Simulation summary

With DFT (PBE), we obtain for HfWTi2O8 (P-4m2) a maximum spin magnetic moment on a single atom of 0.567 μ_B.
With HSE06 hybrid DFT, we obtain for CuZn3O4 (C2/m, monoclinic) a maximum spin magnetic moment on a single atom of 0.734 μ_B.
With PBEsol+U, we obtain for a sheet of VS2 (+1% biaxial strain in its plane) a maximum spin magnetic moment on a single atom of 1.226 μ_B, an energy difference ΔE with respect to the unstrained lattice of 2.186 meV atom⁻¹ and an avg. in-plane σ2D (tension > 0) of 1.225 N/m.
Calculations on Li2MnSiO4 (Fmm2, orthorhombic) ((100) biaxial strain, ε = +0.5%) with DFT (PBE) yield a maximum spin magnetic moment on a single atom of 4.747 μ_B.
With DFT (PBE), we obtain for rutile FeF2 (+3.38% shear deformation between [110] and [001]) a maximum spin magnetic moment on a single atom of 3.313 μ_B, an energy difference ΔE with respect to the unstrained lattice of 1.439 meV atom⁻¹ and a shear component of the stress tensor of 1.090 GPa. In the lab, unstrained FeF2 (P42/mnm) shows an ordered moment of 4 μB (for Fe, 23 K).
Calculations on Tl2FeGaF7 (Imma, orthorhombic) with r2SCAN meta-GGA yield a maximum spin magnetic moment on a single atom of 3.690 μ_B.
With r2SCAN meta-GGA, we obtain for CdVGeO5 (C2/c, monoclinic) a maximum spin magnetic moment on a single atom of 1.020 μ_B.
Calculations on MnTe (P63/mmc, hexagonal) with r2SCAN meta-GGA yield a maximum spin magnetic moment on a single atom of 4.106 μ_B. Experiment gives it an ordered moment of 4.62 μB (for Mn, at 2 K, by neutron diffraction, on a single crystal).
Calculations on NiO (R-3m, rhombohedral) (+3% (0001) biaxial strain, out-of-plane dimension fixed) with DFT (PBEsol) yield a maximum spin magnetic moment on a single atom of 1.353 μ_B, an energy difference ΔE with respect to the unstrained lattice of 20.68 meV atom⁻¹ and a mean in-plane normal stress in the tension-positive convention of 13.00 GPa. In experiments on unstrained NiO (NaCl type, rhombohedrally distorted, R-3m), the ordered moment is 1.8 μB (for Ni).
Calculations on CoTaO4 (I41md, tetragonal) with PBE+U yield a maximum spin magnetic moment on a single atom of 3.060 μ_B.
Calculations on CdCoTe2 (P-4m2, tetragonal) with LDA+U yield a maximum spin magnetic moment on a single atom of 2.250 μ_B.
Calculations on Mn2Cu3Ga (P63/mmc) with DFT (PBE) yield a maximum spin magnetic moment on a single atom of 3.690 μ_B.
Calculations on Mn2SbCl (P4mm) with vdW-DF-cx yield a maximum spin magnetic moment on a single atom of 3.680 μ_B.
Calculations on KCo2Nb3O10 (P4/mmm, tetragonal) with r2SCAN meta-GGA yield a maximum spin magnetic moment on a single atom of 2.700 μ_B.
Calculations on Y2Rh2CoSn5 (Cmc21, orthorhombic) with DFT (PBE) yield a maximum spin magnetic moment on a single atom of 0.000 μ_B.
With DFT-LDA, we obtain for SbNi2AlO6 (R3, rhombohedral) a maximum spin magnetic moment on a single atom of 1.410 μ_B.